r2SCAN meta-GGA gives tetragonal Ni<sub>7</sub>Rh<sub>4</sub>H<sub>4</sub> (space group I4/mmm, No. 139) a mean atomic volume of 9.2 A^3/atom.
r2SCAN meta-GGA predicts that Na2ZnH4 (space group I-42d) has a mean atomic volume of 14.1 A^3/atom.
DFT (PBE) gives orthorhombic Cr<sub>3</sub>AlB<sub>4</sub> (space group Pmmm, No. 47) a mean atomic volume of 8.7 A^3/atom. In the lab, Cr3AlB4 (Pmmm) shows a volume of 8.83 Å³/atom (diffraction).
DFT (PBE) predicts that cubic Mg<sub>4</sub>Pd<sub>7</sub>As<sub>6</sub> (space group Im-3m, No. 229) has a mean atomic volume of 17.2 A^3/atom.